Simulation summary

GGA-PBE gives Co2CrSi (Fm-3m) an electronic density of states near the Fermi level (within about 0.2 eV) of 0.507 states/eV per atom, a Fermi-surface average of v_F of 2.034 10⁵ m/s, a DOS spin polarization near E_F of 98.96 % and a largest on-site spin moment of 1.912 μ_B.
PBE0 gives rock-salt CaSe (Fm-3m) (+1.2% uniaxial strain along [111]) a calculated smallest valence-to-conduction band gap at the same k-point of 4.805 eV. As measured, unstrained CaSe (NaCl structure, Fm-3m) has a smallest direct gap of 4.9 eV (2 K, at X).
HSE06@PBE gives an atomically thin sheet of BSb a conduction band minimum below the vacuum level of 4.05 eV.
RPBE gives AuZn (Pm-3m) (on the lattice of CuZn) a calculated energy gap of 0.00 eV. As measured, unstrained AuZn (CsCl type, Pm-3m) has a band gap of 0 eV (a metal, no gap).
GGA-PBE gives In₅PAs₄ (I4̄m2, #119) a calculated density of 5.185 g cm⁻³, an avg. NN distance r_NN of 2.654 Å, an a of 4.349 Å, a lattice constant c of 30.64 Å and an average of the 4 shortest interatomic distances from the In site of 2.660 Å.
GGA-PBE gives Cs₂TaNbO₆ (Pmm2, #25) (remark: doubtful) a hole eff. mass (directional harmonic avg.) of 1.669 m₀.
vdW-DF-C09 predicts that Ag₂InN₂I (I4̄m2, #119) ((001) in-plane biaxial strain of +1%) has a cell volume per atom of 17.8 A^3/atom.
GGA-PBEsol predicts that InPbSi (P6₃/mmc, #194) (remark: without LO-TO splitting) has an ω_max(Γ) of 152 1/cm.
GGA-PBE gives PbZnSSe (Pmm2, #25) a cell volume per atom of 26.6 A^3/atom.
PET-OMAD-S (machine-learned potential) gives Li2Mg3As2Te (P4/mmm) a cell volume per atom of 20.0 A^3/atom.
DFT-LDA predicts that Ag has a cell volume per atom of 16.0 A^3/atom. When it is measured, the volume is 16.87 Å³/atom (diffraction).
r²SCAN predicts that Ta2Nb4C3 (C2/m) (C2/m order with 44% unlike pairs) has a calculated density of 10.13 g cm⁻³, an avg. NN distance r_NN of 2.192 Å, an a of 11.31 Å, a lattice parameter b of 3.128 Å, a lattice constant c of 7.346 Å and a cell angle beta (conventional cell) of 103.9 °.
GGA-PBEsol predicts that CoNi₃GeSi (P3m1, #156) (at the lattice parameters of PdNi₃GeSi) has an avg. NN distance r_NN of 2.379 Å and an average of the 14 shortest interatomic distances from the Co site of 2.625 Å.
SevenNet-l3i5 (machine-learned potential) gives GaAlN2 (P3m1) (+1% biaxial strain in the (0001) plane) a strain energy of 2.820 meV atom⁻¹ and a half-trace of the in-plane stress tensor (compression negative) of 3.986 GPa.
GGA-PBE gives KLaHf₂O₆ (Amm2, #38) (input structure: Amm2 (No. 38)) (remark: without LO-TO splitting) an ω_max(Γ) of 753 1/cm.
GGA-PBEsol predicts that MnAlF₅ (Immm, #71) has a calculated density of 3.455 g cm⁻³, an avg. NN distance r_NN of 1.828 Å, an a of 3.595 Å, a lattice parameter b of 6.266 Å, a lattice constant c of 7.550 Å and an average of the 2 shortest interatomic distances from the Mn site of 1.990 Å. Experimentally, MnAlF5 (Ama2) has a density of 3.52 g/cm³ (pycnometry).
HSE06@PBE predicts that SnWO₅ (Pm, #6) has a calculated smallest valence-to-conduction band gap at the same k-point of 2.696 eV.
MACE-MPA-0 (machine-learned potential) predicts that Pb₂ScNbO₆ (Pmm2, #25) has a formation energy of -2.40 eV atom⁻¹.
AM05 gives Mg2SnSiO6 (Cc) (remark: doubtful: it includes the strain energy of another functional's geometry) a formation energy of -2.29 eV atom⁻¹.
HSE gives wurtzite GaAs (P6₃mc, #186) a calculated smallest valence-to-conduction band gap at the same k-point of 1.316 eV. In the lab, GaAs (F-43m) shows a band gap of 1.4 eV (300 K).
GGA-PBE predicts that TaNbAl₁₀ (P312, #149) ((0001) in-plane biaxial strain of +1.5%) has a lattice strain Δd/d_0 of the (0001) planes of -1.226 %.
GGA-PBE gives HfSnO₄ (Cmmm, #65) ((001) in-plane biaxial strain of +1%) (remark: without LO-TO splitting) an ω_max(Γ) of 721 1/cm.
GGA-PBE gives Al₂GaAs₃ (Imm2, #44) a formation energy of -0.46 eV atom⁻¹.
GGA-PBEsol predicts that Ag3Cu3Al2 (R-3m) (-1.2% biaxial strain in the (0001) plane) has a lattice strain Δd/d_0 of the (0001) planes of 0.957 %.
r2SCAN+rVV10 gives TaVN (P4/nmm, #129) an electronic density of states near the Fermi level (within about 0.2 eV) of 0.455 states/eV per atom.
HSEsol gives ScGa₂AlO₆ (R3, #146) (+3% biaxial strain parallel to (0001), zero out-of-plane strain) a calculated smallest valence-to-conduction band gap at the same k-point of 4.616 eV.
r2SCAN+rVV10 predicts that Pt2Pd2GeSi (Cm) has a cell volume per atom of 15.8 A^3/atom.
GGA-PBEsol predicts that VS2 (P42/mnm) has a cell volume per atom of 16.7 A^3/atom.
GGA-PBEsol gives Zn₆SSe₅ (R3, #146) (remark: without LO-TO splitting) an ω_max(Γ) of 294 1/cm.
GGA-PBE gives V₂Se₅ (I4/mmm, #139) (under 4 GPa pressure) (remark: doubtful: the k-mesh, or the interpolation on it, may be too coarse) an electronic density of states near the Fermi level (within about 0.2 eV) of 0.712 states/eV per atom.
HSE predicts that CrI2 (P21) (+3% biaxial strain in the (010) plane) has a calculated energy gap of 2.36 eV.
DFT-LDA predicts that BaSrMgWO₆ (F4̄3m, #216) has a calculated smallest valence-to-conduction band gap at the same k-point of 2.820 eV.